Simulation summary

B$_{2}$NP in P$\bar{4}$m2, #115, (001) plane strained biaxially by +1% / DFT-HSE06 / calculated lowest direct bandgap: 1.468 eV
LiRbS in P$\bar{6}$m2, #187 / DFT (LDA) / heat of formation: -1.27 eV per atom
Ag2TlPO4 in I-42m / AM05 / heat of formation: -1.22 eV per atom
O$_{6}$Sb$_{2}$Sn in C2/c, #15 / DFT-PBEsol (remark: doubtful: differences from other cells or methods may come from unequal k-meshes, smearings or other settings) / Voigt–Reuss–Hill shear modulus: 62.72 GPa / polycrystalline Young's modulus (Hill): 155.8 GPa
CdO$_{6}$Zn$_{5}$ in P31m, #157 / DFT-PBEsol (remark: without LO-TO splitting) / maximum zone-center phonon frequency (no LO-TO splitting): 547 cm⁻¹
F$_{4}$H$_{2}$InK in I422, #97 / DD-r2SCANH+SOC / calculated lowest direct bandgap: 7.053 eV
InO$_{4}$V in F$\bar{4}$3m, #216 / DFT-r2SCAN / calculated lowest direct bandgap: 4.286 eV
Ni3In in P63/mmc, -2.4% uniaxial strain along [1-100] / PBEsol+DMFT / calculated bandgap: 0.00 eV [lab value: unstrained Ni3In (P63/mmc): band gap 0 eV (a metal, no gap)]
Ba$_{2}$FN in R$\bar{3}$m, #166 / r2SCAN+D4 (remark: doubtful) / low-frequency dielectric constant: 131.8
ordered Al$_{0.5}$In$_{0.5}$O in I4mm, #107, uniaxial [110] strain of +1% / DFT (LDA) / mean clamped-ion dielectric constant: 4.827 / polarization-averaged long-wavelength refractive index: 2.197
CoNi$_{4}$Ru$_{3}$ in P4/mmm, #123 / DFT-r2SCAN (remark: doubtful: the cell isn't fully relaxed) / lowest q = 0 optical phonon frequency ν$_{opt}$ (minus sign if imaginary): 81.88 cm⁻¹
Mg4InNbO8 in F-43m / DFT-PBEsol / calculated bandgap: 3.10 eV
InNb$_{2}$Ru$_{3}$ in P4/mmm, #123 / DFT-HSE06 / calculated bandgap: 0.00 eV
ordered Na$_{0.5}$Li$_{0.5}$VS$_{2}$ in P$\bar{3}$m1, #164 / DFT-HSE06 / theoretical density: 3.588 g/cm^3 / average nearest-neighbor distance ⟨d$_{NN}$⟩: 2.432 angstrom / cell parameter a: 3.235 angstrom / c-axis length: 13.28 angstrom / mean bond length between the V site and its 6 nearest neighbours: 2.359 angstrom
Cu$_{2}$GaY$_{2}$ in Cmmm, #65 / MACE-MPA-0 (machine-learned potential) (remark: without LO-TO splitting) / maximum zone-center phonon frequency (no LO-TO splitting): 191 cm⁻¹
Ag$_{3}$O$_{6}$ScY$_{2}$ in C2/m, #12 / MACE-MPA-0 (machine-learned potential) / bulk modulus: 99 GPa